Calculated properties

LiPd2Tl (I4/mmm)
functional: WC
electronic density of states near the Fermi level (within about 0.2 eV): 0.255 states/eV per atom
avg. Fermi velocity vF: 9.653 10⁵ m/s

fluorite-type SnO2
functional: PET-OMat-S (machine-learned potential)
remark: without LO-TO splitting
ω_max(Γ): 504 cm-1
experiment: SnO2 (rutile, P42/mnm): highest zone-centre phonon = 777 cm⁻¹ (single crystal, B2g mode)

tetragonal MgF2, biaxial ε∥ = -1.2%, (001) plane
functional: PBE+D3
energy relative to the unstrained structure: 1.774 meV per atom
direction-averaged in-plane stress σip (positive for tension): -2.090 GPa

Zr2Li4SiGeO10 (P-4m2)
functional: MACE-MPA-0 (machine-learned potential)
formation enthalpy: -2.70 eV per atom

V3CB2 (Amm2)
functional: PET-OMAD-S (machine-learned potential)
B0: 245 GPa

LaNi3B2 (P6/mmm), on the lattice of LaRh3B2
functional: GGA-PBEsol
electronic density of states near the Fermi level (within about 0.2 eV): 0.825 states/eV per atom
maximum site-projected spin moment: 0.000 μ_B

LaSiGeTaO8 (I-4m2)
functional: SevenNet-0 (machine-learned potential)
B0: 162 GPa

Zr2Se3S, 2D sheet, biaxially strained in plane by +1.5%
functional: GFN1-xTB (tight binding)
remark: doubtful
electron effective mass m*: 1.16 mₑ

InTiLa2O6 (P4/mmm)
functional: GGA-PBE
remark: doubtful: it includes the strain energy of another functional's geometry
formation enthalpy: -2.58 eV per atom

half-Heusler PtHfGe
functional: GGA-PBEsol
cell parameter a: 6.106 Å
density ρ: 13.02 g/cc
⟨dNN⟩: 2.644 Å

rutile HfO2 (P42/mnm)
functional: revPBE
remark: doubtful: it includes the strain energy of another functional's geometry
formation enthalpy: -3.27 eV per atom
experiment: HfO2 (phase not stated): formation enthalpy = -1140 kJ/mol

InAuSeTe (R3m)
functional: BLYP
electronic density of states near the Fermi level (within about 0.2 eV): 0.186 states/eV per atom
avg. Fermi velocity vF: 2.865 10⁵ m/s

TiTaRuCo5 (Pmm2), -1% biaxial strain in the (100) plane
functional: r²SCAN
cell parameter a: 3.587 Å
b: 3.666 Å
c lattice constant: 7.179 Å
density ρ: 10.98 g/cc
⟨dNN⟩: 2.508 Å
smallest first-neighbour distance of titanium: 2.477 Å

fcc Ir (Fm-3m)
functional: GGA-PBEsol
B0: 390 GPa
experiment: bulk modulus = 355 GPa (fcc)

In4PN3 (P-43m)
functional: PBE+D3
remark: doubtful
VRH shear modulus G: 38.12 GPa
VRH Young's modulus: 101.1 GPa
C11: 128.3 GPa
C12: 80.50 GPa
C44: 52.13 GPa
ν (Hill average): 0.325

InScN2 (P4/mmm)
functional: PET-MAD-S 1.6 (machine-learned potential)
B0: 195 GPa

NbTa2VC4 (Pmm2), uniaxially strained by -1.5% along [100]
functional: DFT-LDA
energy relative to the unstrained structure: 3.804 meV per atom
σ_uniaxial (tensile > 0): -7.696 GPa

TiHfN2 (P-6m2)
functional: GGA-PBEsol
remark: doubtful
avg. Fermi velocity vF: 4.429 10⁵ m/s

δ-MoN (P63mc), uniaxially strained by -1.5% along [0001]
functional: GGA-PBEsol
electronic density of states near the Fermi level (within about 0.4 eV): 0.386 states/eV per atom
energy relative to the unstrained structure: 4.527 meV per atom
σ_uniaxial (tensile > 0): -9.813 GPa

Cu2ClF (P4/mmm)
functional: r²SCAN
calculated band gap: 0.22 eV

In2FeS4 (Fd-3m)
functional: r²SCAN
atomic volume: 21.4 A^3/atom

HfNbN2 (P-6m2)
functional: rev-vdW-DF2
atomic volume: 13.0 A^3/atom

NbTaP2 (Pmm2)
functional: GGA-PBEsol
B0: 208 GPa

WTaSe4 (P-6m2), with the lattice vectors of TaWS4
functional: DFT-LDA
electronic density of states near the Fermi level (within about 0.2 eV): 0.469 states/eV per atom

Si3GeC2 (Cc), -1.2% biaxial strain in the (001) plane
functional: GGA-PBEsol
atomic volume: 13.0 A^3/atom

In5PAs2Sb2 (Cm)
functional: MACE-MPA-0 (machine-learned potential)
B0: 47 GPa

RbGeBrI2 (Cm)
functional: GGA-PBEsol
formation enthalpy: -1.03 eV per atom

3C-SiC, biaxial ε∥ = +1%, (111) plane
functional: GGA-PBEsol
remark: without LO-TO splitting
ω_max(Γ): 783 cm-1
experiment: unstrained SiC (3C (zinc blende), F-43m): highest zone-centre phonon = 797.5 cm⁻¹ (292 K, FTIR reflectance)

ZrGeSi2O8 (C2/m), P = 6 GPa
functional: GGA-PBEsol
reciprocal of the direction-averaged inverse hole effective mass: 1.466 mₑ

Zn2SbBr (R-3m)
functional: GGA-PBE
atomic volume: 24.4 A^3/atom

La2NiAlO6 (P4/mmm)
functional: CHGNet 0.3.0 (machine-learned potential)
VRH shear modulus G: 71.17 GPa
VRH Young's modulus: 184.7 GPa
C11: 264.1 GPa
C12: 111.7 GPa
C13: 101.7 GPa
C33: 218.2 GPa

L12 Cu3Au, uniaxially strained by +3% along [001]
functional: CHGNet 0.3.0 (machine-learned potential)
atomic volume: 13.5 A^3/atom
experiment: unstrained Cu3Au (Pm-3m): volume = 13.08 Å³/atom (diffraction)